Compound  Space group  measured  Theory  Remark  Result
RhTi3Te5  R3m  -  r²SCAN+rVV10  -  formation energy per atom -0.70 eV atom⁻¹
Ho(OH)₂Cl  No. 11  -  HSE06  4f levels left out  theoretical band gap 6.21 eV
YbZnSi  No. 194  -  r2SCAN  -  total magnetic moment per atom 0.00 μB/atom
Li2ZnB2O5  P1  -  r2SCAN  -  formation energy per atom -2.36 eV atom⁻¹
GdAu₄Sn  No. 216  -  r2SCAN  -  volumetric mass density 14.19 g cm⁻³; signed distance to the hull of all other phases (positive above) 127 meV/atom; cohesion energy 3.89 eV atom⁻¹; DOS at E_F 0.37 per eV per atom
BaAlSi  No. 187  -  r2SCAN  -  total magnetic moment per atom 0.00 μB/atom
(H3O)F  Pnma  -  diffusion Monte Carlo on cohesion (with LDA's fixed nodes)  -  DMC atomization energy per atom 3.48 eV atom⁻¹
Cs₃FeF₅  No. 12  -  r²SCAN+U  -  volumetric mass density 4.56 g cm⁻³; signed distance to the hull of all other phases (positive above) 129 meV/atom
PrN  No. 194  PrN (cubic, Fm-3m): density 7.49 g/cm³ (theoretical (fully dense) density)  PBE  -  volumetric mass density 6.20 g cm⁻³; signed distance to the hull of all other phases (positive above) 48 meV/atom
Cs4IrO4  C2/m  -  r2SCAN  -  volumetric mass density 5.86 g cm⁻³; cohesion energy 3.70 eV atom⁻¹
CrAg₆Ge₆  No. 164  -  PBE  -  total magnetic moment per atom 0.00 μB/atom
AgFeOBr₂  No. 29  -  r²SCAN+U+rVV10  -  theoretical band gap 1.02 eV
LaMnPO  No. 129  band gap 1.0 eV (295 K, infrared transmission)  HSE06  -  theoretical band gap 1.86 eV
Y₄Pt₇Ge₆  No. 229  -  r2SCAN  -  volumetric mass density 11.65 g cm⁻³; cohesion energy 5.68 eV atom⁻¹; DOS at E_F 0.403 per eV per atom
KCrP2S7  C2  -  r2SCAN  -  theoretical band gap 2.13 eV
Sc₂Sb₃Te₃I₉  No. 157  -  r²SCAN+rVV10  -  volumetric mass density 5.14 g cm⁻³; signed distance to the hull of all other phases (positive above) 7 meV/atom; cohesion energy 3.01 eV atom⁻¹
Rh₂CrGe  No. 225  -  PBE  -  total magnetic moment per atom 0.97 μB/atom
ScHf₂B₆  No. 194  -  r2SCAN  -  elastic shear modulus 244 GPa; tensile modulus 545 GPa
Mg₃Ti₂O₇  No. 2  -  HSEsol  -  V/N 10.9 Å^3/atom
MgZrBi  No. 129  -  PBE  -  total magnetic moment per atom 0.00 μB/atom
Ba₂RhIrN₂  No. 164  -  r²SCAN+rVV10  -  formation energy per atom -0.63 eV atom⁻¹
La₂Co₂Ni₅B₆  No. 12  -  PBE  -  volumetric mass density 7.10 g cm⁻³; signed distance to the hull of all other phases (positive above) 78 meV/atom; cohesion energy 5.70 eV atom⁻¹; DOS at E_F 0.65 per eV per atom
GdHfN2  Fd-3m  -  PBE  -  incompressibility 203 GPa
TcI₂Cl₂  No. 13  -  r2SCAN  -  total magnetic moment per atom 0.00 μB/atom